Y$_3$GaAlN$_5$ (#160) | DFT-PBEsol | atomic volume: 15.0 Å³/atom
Li2HgBr4 (I-42m), at 0.5 GPa | DFT-PBEsol | atomic volume: 27.3 Å³/atom
Ru$_2$Al$_3$ (#139), -2% [100] uniaxial strain | r2SCAN+rVV10+SOC | atomic volume: 13.3 Å³/atom
KAg$_2$AlF$_6$ (#225) | PET-MAD-S 1.6 (machine-learned potential) | atomic volume: 14.7 Å³/atom
BaZn$_2$O$_3$ (#71) | rigid-ion Morse (force field) (remark: doubtful: it relaxed to a cell whose proportions differ from the given one's by over 8%) | atomic volume: 12.9 Å³/atom
cubic GaAs, +3.6% [111] uniaxial strain | Tersoff (force field) | atomic volume: 23.0 Å³/atom; vs measured: unstrained GaAs (F-43m): volume 22.59 Å³/atom (diffraction)
Ba$_2$CaScSb$_2$ (#115) | DFT-PBEsol | atomic volume: 33.5 Å³/atom
Ga3SbNAs3 (Amm2) | DFT-HSE06 | atomic volume: 21.3 Å³/atom
Ga$_2$AlNP$_2$ (#119), -1.2% isotropic strain within the (001) plane | rSCAN | atomic volume: 17.0 Å³/atom
V$_2$CP MAX phase (#194) | r2SCAN-L | atomic volume: 11.1 Å³/atom
Na2TlPO4 (I-42m) | DFT-r2SCAN | atomic volume: 14.4 Å³/atom
InAl$_4$P$_5$ (#160) | DFT (LDA) | atomic volume: 20.9 Å³/atom
Cd$_2$SiO$_4$ (#122) | DFT-PBEsol | atomic volume: 13.6 Å³/atom
RhAsTe (#29) | DFT-r2SCAN | atomic volume: 19.9 Å³/atom
YHfN (#187) | DFT-HSE06 | atomic volume: 17.6 Å³/atom
TiS$_3$ (#63) | DFT (LDA) | atomic volume: 17.4 Å³/atom; vs measured: TiS3 (P21/m): volume 18.12 Å³/atom (293 K, diffraction)